Simulation summary

Q: What does r2SCAN give for ordered Ta₀.₂Nb₀.₈ (I4/m)?
A: The V/N is 18.0 A^3/atom.

Task: estimate the BEEF-vdW result for Pb₃Si₂C₃ (Fmm2).
Answer: V/N 20.7 A^3/atom

Q: What does r2SCAN give for SiC (Imm2)?
A: The V/N is 11.3 A^3/atom.
Experimentally, SiC (R3m) has a volume of 10.33 Å³/atom (diffraction).

Task: estimate the PET-MAD-S 1.6 (machine-learned potential) result for TaRu₅Si₄ (P4/mmm).
Answer: V/N 13.0 A^3/atom

Q: What does vdW-DF3-opt1 give for ordered Cs₀.₅Rb₀.₅SrBi (P4mm)?
A: The V/N is 46.5 A^3/atom.

Task: estimate the HSE06 result for NbMo₂Cu (P4/mmm).
Answer: V/N 15.1 A^3/atom

Q: What does PET-OMat-S (machine-learned potential) give for Na₃Eu₂BiS₆ (C2/m)?
A: The V/N is 24.3 A^3/atom.

Task: estimate the HSE06 result for TiIrCoGe (I-4m2).
Answer: V/N 13.2 A^3/atom

Task: estimate the rigid-ion Morse (force field) result for thortveitite-type Sc₂Ge₂O₇ (C2/m) (-1.5% biaxial strain parallel to (100)).
Answer: V/N 12.4 A^3/atom

Q: What does r2SCAN give for ScTi (P3̄m1) (4:4 superlattice) (remark: doubtful)?
A: The V/N is 20.7 A^3/atom.

Task: estimate the PBEsol result for CaCu2SiS4 (I-42m).
Answer: V/N 19.1 A^3/atom

Task: estimate the GAM result for Ba₂LaNbO₆ (R3̄).
Answer: V/N 16.7 A^3/atom
Experiment gives Ba2LaNbO6 (C2/m) a volume of 16.10 Å³/atom (diffraction).